First-principles data

Compound; Space group; Method; Remark; Result; lab value
NaIrAsO₆; P3̄1c, #163; HSE06 hybrid DFT; -; calculated minimum vertical gap between the valence and conduction bands 1.66 eV; -
ZnNi(CN)₄; P4₂/mcm, #132; HSE06 hybrid DFT; -; "calculated minimum vertical gap between the valence and conduction bands 5.37 eV; calculated band gap with SOC 5.25 eV"; -
V7Sb3O24; P1; r2SCAN+U; -; "calculated minimum vertical gap between the valence and conduction bands 1.18 eV; calculated band gap with SOC 1.17 eV"; -
Ba4Ta2O9; P63/m; HSE06 hybrid DFT; -; "calculated minimum vertical gap between the valence and conduction bands 5.62 eV; calculated band gap with SOC 5.58 eV; calculated Eg^dir (with SOC) 5.61 eV"; -
CsMgGaBr₄; P2₁/m, #11; r2SCAN+rVV10; -; calculated minimum vertical gap between the valence and conduction bands 3.42 eV; -
Na3La2HoSe6; C2/m; HSE06 hybrid DFT; 4f levels left out; calculated minimum vertical gap between the valence and conduction bands 3.07 eV; -
Eu2YbNbO6; P21/c; HSE06 hybrid DFT; -; calculated minimum vertical gap between the valence and conduction bands 1.20 eV; -
Cs₃RbTl₂H₆; P3̄m1, #164; r2SCAN+rVV10; -; "calculated minimum vertical gap between the valence and conduction bands 2.19 eV; calculated band gap with SOC 1.77 eV"; -
La5NiRe3O16; P-1; HSE06 hybrid DFT; -; calculated minimum vertical gap between the valence and conduction bands 1.46 eV; -
Ca₆InN₅; P6₃/mcm, #193; r2SCAN meta-GGA; -; calculated minimum vertical gap between the valence and conduction bands 0.97 eV; -
C₆H₆Br₂; P3₂21, #154; HSE06 hybrid DFT; -; "calculated minimum vertical gap between the valence and conduction bands 3.02 eV; calculated band gap with SOC 2.94 eV"; -
ZnNiF4; Cmmm; GW (G₀W₀@r2SCAN); -; "calculated minimum vertical gap between the valence and conduction bands 6.97 eV; calculated band gap with SOC 6.91 eV; quasiparticle renormalization factor Z at the VBM 0.73; Z_CBM 0.82"; -
SnO; Pmn2₁, #31; GW (G₀W₀@r2SCAN); -; "calculated minimum vertical gap between the valence and conduction bands 3.23 eV; quasiparticle renormalization factor Z at the VBM 0.76; Z_CBM 0.80; calculated band gap with SOC 2.39 eV; calculated Eg^dir (with SOC) 3.14 eV"; SnO (P4/nmm): smallest direct gap 2.27 eV, band gap 0.7 eV
Ac3CuAl2O9; P-3m1; r2SCAN meta-GGA; -; "calculated minimum vertical gap between the valence and conduction bands 1.04 eV; calculated band gap with SOC 0.85 eV"; -
C₁₈H₁₂N₂S₂; C2, #5; HSE06 hybrid DFT; -; "calculated minimum vertical gap between the valence and conduction bands 3.95 eV; calculated band gap with SOC 3.92 eV"; -
Ba2ZnO3; C2/c; HSE06 hybrid DFT; -; "calculated minimum vertical gap between the valence and conduction bands 4.43 eV; calculated band gap with SOC 4.41 eV"; -
Ba3Y2WO9; Immm; HSE06 hybrid DFT; -; "calculated minimum vertical gap between the valence and conduction bands 3.54 eV; calculated band gap with SOC 3.48 eV; calculated Eg^dir (with SOC) 3.49 eV"; -
CsNa2BO3; Pmmn; GW (G₀W₀@r2SCAN); -; "calculated minimum vertical gap between the valence and conduction bands 6.72 eV; quasiparticle renormalization factor Z at the VBM 0.79; Z_CBM 0.87; calculated band gap with SOC 6.64 eV; calculated Eg^dir (with SOC) 6.72 eV"; -
K₃CeY₂Se₆; C2/m, #12; HSE06 hybrid DFT; -; calculated minimum vertical gap between the valence and conduction bands 3.12 eV; -
NaLuPd₆O₈; Pm3̄, #200; HSE06 hybrid DFT; -; "calculated minimum vertical gap between the valence and conduction bands 0.51 eV; calculated band gap with SOC 0.44 eV; calculated Eg^dir (with SOC) 0.44 eV"; -
C7H13CoN6; P21/m; r2SCAN+rVV10; -; calculated minimum vertical gap between the valence and conduction bands 4.01 eV; -
C7H7Ag2BrO8S; P-1; HSE06 hybrid DFT; -; "calculated minimum vertical gap between the valence and conduction bands 3.57 eV; calculated band gap with SOC 3.50 eV"; -
Cs₂TlAlF₆; Fm3̄m, #225; HSE06 hybrid DFT; -; "calculated minimum vertical gap between the valence and conduction bands 7.02 eV; calculated band gap with SOC 6.11 eV; calculated Eg^dir (with SOC) 6.53 eV"; -
MgO; Ibam; r2SCAN meta-GGA; -; calculated minimum vertical gap between the valence and conduction bands 3.84 eV; MgO (Fm-3m): band gap 7.8 eV